Formula; Symmetry; System; Theory; Debye temperature from elastic constants [K]; experimental value
orthorhombic PRuSb; Pmn2_1; -; DFT-r2SCAN; 469.5; -
rhombohedral Mg3S2Se; R3m; -; DFT-PBEsol; 299.8; -
tetragonal intermetallic TaCo; P4/mmm; -; DFT-PBEsol; 289.7; -
chalcopyrite CuGaS2; I-42d; -; DFT-r2SCAN; 370.5; Debye temperature = 356 K (single crystal)
orthorhombic intermetallic ZrNiRh2; Pmmm; -; PET-OMat-S (machine-learned potential); 408.7; -
tetragonal intermetallic PtPd2Tl; P4/mmm; -; optB88-vdW; 196.0; -
trigonal BeCaHP; P3m1; -; DFT-r2SCAN; 685.0; -
tetragonal ordered SrSe0.8Te0.2; I4/m; -; SOGGA; 252.7; -
ScGa; Pnma; on the lattice of ScSi; DFT-PBEsol; 395.7; -
orthorhombic ordered In0.6Ga0.4As0.2Sb0.8; Imm2; -; PET-MAD-S 1.6 (machine-learned potential); 223.4; -
scheelite-type CaMoO4; I4_1/a; -; rVV10; 431.8; Debye temperature = 432.8 K (298 K, from elastic constants, Hill average from single-crystal elastic constants, ultrasonic pulse)
monoclinic GeSi5Ti3; C2; -; DFT-PBEsol; 689.5; -
orthorhombic intermetallic Zr2Ag2Mg3Sn; Fmmm; -; DFT-PBEsol; 297.1; -
orthorhombic intermetallic Hf3Sc2In3; Immm; -; DFT-PBEsol; 271.2; -
orthorhombic ZrTi2S (zirconium titanium sulfide); Cmcm; -; DFT-r2SCAN; 511.7; -
V11Co; Immm; -; DFT-PBEsol; 391.9; -
TlTaO4; P2/c; -; DFT-PBEsol; 329.0; -
orthorhombic intermetallic SrIrPd; Imma; -; DFT-PBEsol; 279.3; -
tetragonal FrMnAs (francium manganese arsenide); P4/nmm; -; DFT-PBEsol; 107.0; -
rhombohedral Rb2K2MgP2 (rubidium potassium magnesium phosphide); R-3m; -; DFT-r2SCAN; 183.3; -
tetragonal CsNa2SbSe4; I-42m; -; DFT-PBEsol; 143.3; -
Gd2S3-type Sc2O3; Pnma; -; DFT-PBEsol; 654.8; -
monoclinic O7P2Zn2; P2_1/c; -; DFT-PBEsol; 507.9; -
orthorhombic SrAgAs (strontium silver arsenide); Immm; -; PET-MAD-S 1.6 (machine-learned potential); 249.3; SrAgAs (P63/mmc): Debye temperature = 220 K (single crystal, calorimetric, low-temperature Cp/T fit with T^3 and T^5 terms)
orthorhombic AgCaLaSSe2; Cmcm; -; DFT-PBEsol; 227.3; -
CoAg4Ni3; Pm; -; EAM (force field); 261.7; -
monoclinic Al2MgSe2Te2; C2; -; DFT-HSE06; 232.3; -
orthorhombic AsHgPSr2; Cmc2_1; -; DFT-PBEsol; 239.2; -
LiBa2RuO6; I4/mmm; on the lattice of LiSr2RuO6; DFT-PBEsol; 463.8; -
monoclinic intermetallic Ca2Ag2GaSn3; Cm; under 0.5 GPa pressure; DFT-PBEsol; 211.1; -
tetragonal intermetallic ScCu2Zn; P4/mmm; -; DFT-PBEsol; 337.0; -
triclinic C6H28N6S6Pb2; P-1; -; DFT-PBEsol; 225.7; -